Simulation summary

monoclinic MoGaOI4 [C2, no. 5] by rVV10 → mean atomic volume 30.5 A^3/atom
trigonal Al3AsSb2 [P3m1, no. 156] by PET-OMat-S (machine-learned potential) → mean atomic volume 27.9 A^3/atom
Cu2Ga2SeSTe2 [C2] by r2SCAN → mean atomic volume 23.6 A^3/atom
monoclinic V3GaO8 [Cm, no. 8], -2.4% [010] uniaxial strain by r2SCAN → mean atomic volume 11.1 A^3/atom
tetragonal ordered AlP0.8As0.2 [I-4m2, no. 119] by r2SCAN → mean atomic volume 20.9 A^3/atom
monoclinic Mg2CoZn2In [C2/m, no. 12] by HSE06 → mean atomic volume 16.9 A^3/atom
D03 trimanganese silicide, -2.4% [001] uniaxial strain by AM05 → mean atomic volume 10.6 A^3/atom; vs measured: unstrained Mn3Si (Fm-3m): volume = 11.67 Å³/atom (diffraction)
orthorhombic ordered AlAs0.25Sb0.75 [Amm2, no. 38] by r2SCAN → mean atomic volume 27.7 A^3/atom